Q: What does rev-vdW-DF2 give for arsenic(V) chloride in C2/m (at 1 GPa) (remark: doubtful)?
A: The reciprocal of the direction-averaged inverse hole effective mass is 1.615 mₑ.

Task: estimate the DFT-r2SCAN result for Co1 Mn3 Sn2 V2 in R3m (remark: doubtful: the average over energy may be far from the value at the Fermi level itself, and can even change the other way).
Answer: density of states within about 0.2 eV of the Fermi energy 0.221 states/eV per atom

Q: What does rev-vdW-DF2 give for Ge2MnSe4 in C2/m (spins 120° spiral)?
A: The magnetic moment is 0.00 μB per atom.

Q: What does DFT (LDA) give for Ba1 N2 Zr1 in R-3m?
A: The calculated bandgap is 0.00 eV.
As measured, Ba1 N2 Zr1 (P4/nmm) has a band gap of 1.97 eV (polycrystal, optical absorption edge).

Q: What does MACE-MPA-0 (machine-learned potential) give for Ge1 Pt1 Zn2 in P63/mmc?
A: The lowest optical phonon frequency at Γ (imaginary shown as negative) is 45.01 1/cm.

Task: estimate the DFT-PBEsol result for Au3 Cu1 Mn2 in Cmmm.
Answer: lattice parameter a 4.041 angstrom, unit-cell parameter b 12.15 angstrom, c lattice constant 3.687 angstrom, crystal density 14.02 g/cm^3, mean NN distance 2.727 angstrom and shortest bond length from Cu to its first coordination sphere 2.719 angstrom

Task: estimate the TPSS result for Ti4NbMo5 in P4/mmm.
Answer: density of states within about 0.2 eV of the Fermi energy 1.504 states/eV per atom

Task: estimate the DFT-HSE06 result for Fe1 Sb1 Ti1 in P63mc (remark: doubtful).
Answer: calculated bandgap 0.00 eV

Q: What does rVV10 give for C4H9PO4S in Pc?
A: The formation energy from the elements is -0.52 eV per atom.

Task: estimate the DFT-r2SCAN result for Zr4IrPdP2 in Pm.
Answer: calculated bandgap 0.00 eV

Q: What does DFT-PBEsol give for Ca1 Ge1 Se2 in Fd-3m (remark: without LO-TO splitting)?
A: The maximum zone-center phonon frequency (no LO-TO splitting) is 234 1/cm.

Task: estimate the DFT-r2SCAN result for TiCo4Al3 in I4/mmm.
Answer: volume 11.7 Å3/atom